Computed values

HSEsol predicts that tetragonal SrHI in #129 has a theoretical E_g of 3.99 eV.
G₀W₀@r2SCAN predicts that orthorhombic chromium niobium oxide CrNbO4 in #65 (start: r²SCAN) has a G0W0 quasiparticle band gap (r2SCAN starting point) of 1.44 eV, a smallest direct QP gap between same-spin bands from single-shot GW on r2SCAN of 1.46 eV, an exchange splitting of the conduction band minimum from G0W0 on top of r2SCAN of 0.00 eV and a quasiparticle spin splitting of the VB edge in r²SCAN-based G_0W_0 of 0.00 eV. Experimentally, CrNbO4 (alloy, P42/mnm) has a band gap of 2.39 eV (UV-vis diffuse reflectance).
r2SCAN+rVV10 gives tetragonal SrLuCuCoO5 in #99 a max. atomic moment of 2.56 Bohr magnetons, a saturation magnetic polarisation J_s of 0.00 T and a FM stabilisation energy against the most favourable competing order of -200 meV per magnetic atom.
r2SCAN+rVV10 gives Li5Yb2SnBi2 in I4mm a volume of 22.1 Å³/atom.
r²SCAN gives Yb2Ta3Ge4 in P21/c a formation energy from the elements of -0.61 eV/atom.
r²SCAN predicts that hexagonal calcium nickel ruthenium boride Ca2Ni3Ru3B4 in #191 has a net magnetic moment μ of 0.00 μB/atom.
GGA-PBE gives rhombohedral titanium manganese hydride TiMnH7 in #160 a formation energy from the elements of -0.03 eV/atom.
GGA-PBE predicts that cubic cesium silver bismuth bromide Cs2AgBiBr6 in #225 has a net magnetic moment μ of 0.00 μB/atom.
r²SCAN predicts that MgTa4C5 in I4/mmm has a theoretical density of 12.04 g/cm³, an E_coh of 7.62 eV/atom and a N(E_F) of 0.24 per eV per atom.
r²SCAN predicts that tetragonal copper gallium tin sulfide CuGaSnS4 in #82 has a net magnetic moment μ of 0.00 μB/atom.
r²SCAN predicts that orthorhombic thallium gold sulfide TlAuS2 in #74 has a theoretical density of 8.36 g/cm³, a signed distance to the hull of all other phases (positive above) of 60 meV atom⁻¹ and an E_coh of 3.06 eV/atom.
GGA-PBE predicts that U5IrTe3 in P63/mcm has a formation energy from the elements of -0.34 eV/atom.